{"compound": "Fe2LaSrN3", "space_group": "C2", "method": "DFT (r2SCAN)", "volume [Å³/atom]": 17}
{"compound": "Al3RuTh3Si2", "space_group": "P-62m", "method": "DFT (r2SCAN)", "volume [Å³/atom]": 21}
{"compound": "In4AuLi", "space_group": "I422", "method": "DFT (r2SCAN)", "volume [Å³/atom]": 22}
{"compound": "WSnO4", "space_group": "Cc", "experimental value": "WSnO4 (Pnna): volume = 13.65 Å³/atom (diffraction)", "method": "DFT (r2SCAN)", "volume [Å³/atom]": 16}
{"compound": "SnCl3", "space_group": "P31c", "method": "r²SCAN+rVV10", "volume [Å³/atom]": 29}
{"compound": "TlSe-type GaInSe2", "method": "vdW-DF-cx", "volume [Å³/atom]": 25}
{"compound": "Hg3Sb2Se6", "space_group": "I-43m", "method": "r²SCAN+rVV10", "volume [Å³/atom]": 32}
{"compound": "double perovskite MoZnBa2O6", "method": "DFT (r2SCAN)", "volume [Å³/atom]": 13}
{"compound": "BeLiBO3", "space_group": "P1", "experimental value": "BeLiBO3 (P-1): volume = 8.54 Å³/atom (293 K, diffraction)", "method": "DFT (r2SCAN)", "volume [Å³/atom]": 8}
{"compound": "Zr2SiAsTe2", "space_group": "Pccm", "method": "r²SCAN+rVV10", "volume [Å³/atom]": 23}
{"compound": "Na3SrNiGe", "space_group": "P21/m", "method": "DFT (r2SCAN)", "volume [Å³/atom]": 30}
{"compound": "KPH2", "space_group": "Imm2", "method": "DFT (r2SCAN)", "volume [Å³/atom]": 20}
{"compound": "HgCuBiS3", "space_group": "R3m", "method": "r²SCAN+rVV10", "volume [Å³/atom]": 23}
{"compound": "Li3As", "space_group": "P63/mmc", "experimental value": "volume = 16.27 Å³/atom (diffraction)", "method": "hybrid DFT (HSE06)", "volume [Å³/atom]": 16}
{"compound": "Sb2O3", "space_group": "P2_1/c", "experimental value": "Sb2O3 (Fd-3m): volume = 17.10 Å³/atom (diffraction)", "method": "DFT (r2SCAN)", "volume [Å³/atom]": 18}
{"compound": "CaNi2Ga3", "space_group": "P6/mmm", "method": "DFT (r2SCAN)", "volume [Å³/atom]": 16}
{"compound": "GaNi2Zr2Sb", "space_group": "P-4m2", "method": "r²SCAN+rVV10", "volume [Å³/atom]": 18}
{"compound": "Pt4PrB", "space_group": "P6/mmm", "method": "r²SCAN+rVV10", "volume [Å³/atom]": 16}
{"compound": "SnBiTe", "space_group": "P3m1", "method": "r²SCAN+rVV10", "volume [Å³/atom]": 33}
{"compound": "PtNi2Ge", "space_group": "I4/mcm", "method": "DFT-PBE", "volume [Å³/atom]": 13}
{"compound": "MgCN2", "space_group": "P63/mmc", "method": "DFT (r2SCAN)", "volume [Å³/atom]": 11}
{"compound": "Cs2LuAuI6", "space_group": "Fm-3m", "method": "r²SCAN+rVV10", "volume [Å³/atom]": 42}
{"compound": "FeKSe2", "space_group": "I-42d", "method": "DFT (r2SCAN)", "volume [Å³/atom]": 29}
{"compound": "Au2Ba2GeSi", "space_group": "P-6m2", "method": "DFT (r2SCAN)", "volume [Å³/atom]": 28}
{"compound": "ScLiSe2", "space_group": "I4_1/amd", "method": "r²SCAN+rVV10", "volume [Å³/atom]": 20}
{"compound": "InI", "space_group": "Cmcm", "experimental value": "volume = 37.35 Å³/atom (diffraction)", "method": "r²SCAN+rVV10", "volume [Å³/atom]": 36}
{"compound": "YCsTe2", "space_group": "P3m1", "method": "r²SCAN+rVV10", "volume [Å³/atom]": 39}
{"compound": "Cu4O5S", "space_group": "I-4", "method": "r²SCAN+D4", "volume [Å³/atom]": 12}
{"compound": "KICl2", "space_group": "R-3m", "experimental value": "KICl2 (P21/c): volume = 33.47 Å³/atom (diffraction)", "method": "DFT (r2SCAN)", "volume [Å³/atom]": 33}
{"compound": "NbZr3N4", "space_group": "Pm-3m", "method": "DFT (r2SCAN)", "volume [Å³/atom]": 12}
{"compound": "Zn3SiAs2Te2", "space_group": "C2", "method": "r²SCAN+rVV10", "volume [Å³/atom]": 25}
{"compound": "LaPt4Ge12", "space_group": "Im-3", "method": "DFT (r2SCAN)", "volume [Å³/atom]": 19}